First-principles data

At the DFT-PBEsol level, TiIrO4 (#65) (+1% uniaxial strain along [001]) shows a unit cell dimension a of 6.387 angstrom, a unit-cell parameter b of 6.415 angstrom, a c lattice constant of 3.089 angstrom, a ρ of 7.981 g/cm3, an average nearest-neighbor distance of 1.968 angstrom and a shortest Ti nearest-neighbour distance of 1.971 angstrom.
At the DFT-r2SCAN level, ordered Hf0.5Zr0.5SnSe4 (#5) (-1% biaxial strain in the (010) plane) shows an effective mass of electrons of 0.59 m0.
According to HSE06@PBE, AlB2N3 (#155) has a computed band gap of 2.71 eV.
At the DFT-PBE level, CsRbAgInF6 (#216) (remark: doubtful) shows a directionally averaged hole effective mass (harmonic mean) of 1.922 m0.
According to DFT-PBE, ordered Sn0.25Ge0.25Si0.5O2 (#10) (+2% uniaxial strain along [010]) has a unit cell dimension a of 4.408 angstrom, a unit-cell parameter b of 2.947 angstrom, a c lattice constant of 8.866 angstrom, a ρ of 5.415 g/cm3, an average nearest-neighbor distance of 1.842 angstrom and a shortest Sn nearest-neighbour distance of 2.025 angstrom.
According to MACE-MPA-0 (machine-learned potential), TiTaCSi (#160) has a bulk elastic modulus of 166 GPa.
According to PET-OMAD-S (machine-learned potential), ZnSe2 (Pa-3) (on the lattice of CdSe2) (remark: doubtful: a control may not isolate what it is meant to, or may not be quite as described) has an elastic stiffness c11 of 21.86 GPa, an elastic stiffness c12 of 27.91 GPa and an elastic stiffness c44 of 27.30 GPa.
At the DFT-PBEsol level, hexagonal gallium(III) phosphide shows an elastic stiffness c33 of 188.7 GPa and an elastic stiffness c44 of 42.45 GPa.
According to PBE+U, Gd2RuAl (#185) has a net magnetization of 3.68 μB per atom.
According to DFT-PBE, TbNiGaSi (#141) (remark: 4f levels left out) has a computed gap between occupied and unoccupied bands at the sampled k-points (may overestimate the band gap, reported as 0 below 0.1 eV) of 0.00 eV.
At the DFT-PBEsol level, K2MgO2 (#71) (on the lattice of K2PdO2) shows an average nearest-neighbor distance of 2.234 angstrom and an average distance from the Mg site to its 4 nearest neighbors of 2.053 angstrom.
At the GLLB-SC level, ordered Ga0.25Al0.75As (#8) (+4.5% shear strain between [001] and [010]) shows an effective mass of electrons of 0.16 m0.
According to SevenNet-0 (machine-learned potential), Zn2SnSiO6 (P21/c) has a bulk elastic modulus of 198 GPa.
According to revPBE+D3(BJ), ordered Ga1.5Al0.5O3 (#8) (+1% uniaxial strain along [010]) has a computed band gap of 2.77 eV. Experiment gives Ga1.5Al0.5O3 (alloy, monoclinic beta, C2/m) a band gap of 5.15 eV (film, XPS energy loss onset).
According to revPBE, Li2BiNbO6 (R3) has an E_f of -1.73 eV atom⁻¹.
According to WC, ZrWGe2 (#71) has a mean density of states in a window of roughly ±0.2 eV centred on EF of 0.525 states/eV per atom and an average Fermi velocity of 5.775 10⁵ m/s.